Simulation summary

At the r2SCAN+rVV10 level, AcZn$_2$PN$_4$ (space group I$\bar{4}$2m, #121) (+2.25% (100) biaxial strain) shows an atomic volume of 12.7 Å3/atom. According to GFN1-xTB (tight binding), SnSi7 (space group Amm2) (+1.5% uniaxial strain along [001]) has an atomic volume of 23.1 Å3/atom. Experimentally, unstrained ZrO2 (Pca21) has a volume of 11.28 Å³/atom (diffraction). At the rigid-ion Morse (force field) level, polar orthorhombic zirconium oxide (-0.5% (010) biaxial strain) shows an atomic volume of 11.3 Å3/atom. According to CHGNet 0.3.0+D3(BJ) (machine-learned potential), HfVI$_6$ (space group C2/m, #12) (-0.75% (0001) biaxial strain) has an atomic volume of 33.6 Å3/atom. According to optB88-vdW, AgCu$_2$ (space group I4/mmm, #139) has an atomic volume of 13.9 Å3/atom. At the LDA level, Cu$_3$Ni (space group Pm$\bar{3}$m, #221) shows an atomic volume of 10.6 Å3/atom. According to HSE06+D3(BJ), AgGeSeS$_2$ (space group C2/m, #12) (+3% (001) biaxial strain) has an atomic volume of 22.6 Å3/atom. At the r2SCAN level, Cu$_2$SiS$_3$ (space group Cmc2$_1$, #36) shows an atomic volume of 17.4 Å3/atom.